C11b Zr₂Pd, +3% shear strain between [110] and [001] by r2SCAN+SOC -> density of states N(E) averaged over approximately EF ± 0.2 eV 0.642 states/eV per atom, mean magnitude of the group velocity on the Fermi surface 4.494 10⁵ m/s, strain energy 3.379 meV atom⁻¹, shear stress 1.835 GPa
In₄PAsSb₂ (#160) by r2SCAN (remark: metallic, and in good metals electrons carry most of the heat; the lattice part leaves out scattering by electrons, so may be too high) -> wavenumber of the lowest-lying optical phonon at the Brillouin zone centre (negative if imaginary) 29.90 1/cm, κl,avg (300 K) 9.975 W/mK, κph(300 K) perpendicular to the c axis 10.94 W/mK, lattice thermal conductivity (κxx + κyy + κzz)/3 at 300 K with one isotope per element 10.01 W/mK
LaLiO₂ (#194) by PBEsol -> static k value 14
Cs₃TaS₄ (#217), on the lattice of Tl3TaS4 by LDA -> calculated direct band gap 2.442 eV
AgAlSiTe4 (I-4) by r2SCAN+D4 -> harmonic mean of the directional hole effective masses 0.323 m0
ordered SrSe₀.₅Te₀.₅ (#123) by PBEsol -> heat of formation -1.9 eV/atom
CaMg2As2 (P-3m1) by PBEsol -> heat of formation -0.9 eV/atom
GaPS2Se2 (C2) by WC -> heat of formation -0.3 eV/atom
Ga5N3As2 (R3m), -2% biaxial strain in the (10-10) plane by r2SCAN -> strain energy 9.468 meV atom⁻¹, half-trace of the in-plane stress tensor (compression negative) -4.904 GPa
MoVS₄ (#10) by vdW-DF-C09 -> heat of formation -1.1 eV/atom
Cd5MgSTe5 (P3m1) by r2SCAN -> heat of formation -0.7 eV/atom
α-PbO2 (Pbcn), +1% uniaxial strain along [100] by PET-OMAD-S+D3(BJ) (machine-learned potential) (remark: without LO-TO splitting) -> highest phonon wavenumber at q = 0 (without LO–TO splitting) 598 1/cm; vs experiment: unstrained PbO2 (P42/mnm): highest zone-centre phonon 653 cm⁻¹ (Raman)